Simulation summary

1. BeCo2O3 (Imm2), -1% biaxial strain in the (001) plane: PBE mean atomic volume 9.6 Å³/atom
2. Sn3SSe5 (R3), -0.75% biaxial strain in the (0001) plane: PBE+D3 mean atomic volume 26.5 Å³/atom
3. Ni2CuSn (Amm2), at 3 GPa: r2SCAN mean atomic volume 12.7 Å³/atom; vs expt.: Ni2CuSn (Fm-3m) at ambient pressure: volume 13.05 Å³/atom (diffraction)
4. CaF2-type cobalt disilicide, at 3 GPa: PET-OMAD-S (machine-learned potential) mean atomic volume 12.3 Å³/atom; vs expt.: CoSi2 (Fm-3m) at ambient pressure: volume 12.87 Å³/atom (diffraction)
5. 10H-silicon carbide (P3m1), +3.6% biaxial strain in the (0001) plane: PBEsol mean atomic volume 11.0 Å³/atom; vs expt.: unstrained SiC (P3m1): volume 10.34 Å³/atom (diffraction)
6. MnCoPd3Ni3 (P-4m2): PET-OMat-S (machine-learned potential) mean atomic volume 12.9 Å³/atom
7. gaspéite (nickel carbonate), spins ferromagnetic: PBE mean atomic volume 9.2 Å³/atom; vs expt.: NiCO3 (R-3c): volume 8.98 Å³/atom (diffraction)
8. HfNb3O8 (Immm), at 12 GPa: r2SCAN mean atomic volume 11.5 Å³/atom
9. CsCl-type CuPd: SCAN mean atomic volume 13.0 Å³/atom; vs expt.: volume 13.34 Å³/atom (diffraction)
10. FeMn2Ni (P2/m): PET-OMat-S (machine-learned potential) mean atomic volume 11.1 Å³/atom
11. CuGaW2O8 (P2): PET-MAD-S 1.6 (machine-learned potential) mean atomic volume 10.7 Å³/atom
12. NbPI (P-6m2): PBE+D3(BJ) mean atomic volume 21.5 Å³/atom
13. Sn4Pb2Se3Te3 (P2/m), at 4 GPa: PET-OMat-S (machine-learned potential) mean atomic volume 28.8 Å³/atom
14. ordered CdS0.75Se0.25 (Amm2), -1.5% uniaxial strain along [010]: Stillinger-Weber (force field) mean atomic volume 25.3 Å³/atom
15. ordered Sn0.2Ge0.2Si0.6 (R3m), +1% biaxial strain in the (0001) plane: PBE mean atomic volume 24.5 Å³/atom
16. In2GaAlS6 (Cm): MACE-MPA-0+D3(BJ) (machine-learned potential) mean atomic volume 20.8 Å³/atom
17. PbSnO2 (P4mm): LDA mean atomic volume 17.5 Å³/atom
18. beta-brass (ZnCu) (Pm-3m): r2SCAN+rVV10 mean atomic volume 12.3 Å³/atom; vs expt.: volume 12.77 Å³/atom (diffraction)
19. monoclinic silver antimony sulfide (C2/c), +0.75% uniaxial strain along [001]: PBE mean atomic volume 24.7 Å³/atom; vs expt.: unstrained AgSbS2 (C2/c): volume 23.17 Å³/atom (diffraction)
20. RuCo3Si8 (C2/m), at 3 GPa: PBE mean atomic volume 13.2 Å³/atom
21. Pt2Mo-type VNi2 (Immm), -1% biaxial strain in the (100) plane: LDA mean atomic volume 10.5 Å³/atom; vs expt.: unstrained VNi2 (Immm): volume 11.57 Å³/atom (diffraction)
22. Pd3Cu3Si2 (Pmmm): PBEsol mean atomic volume 12.8 Å³/atom
23. In3ScO6 (R3): PBE mean atomic volume 13.1 Å³/atom
24. monoclinic HfO2 (P21/c): MACE-MPA-0 (machine-learned potential) mean atomic volume 11.8 Å³/atom; vs expt.: volume 11.53 Å³/atom (diffraction)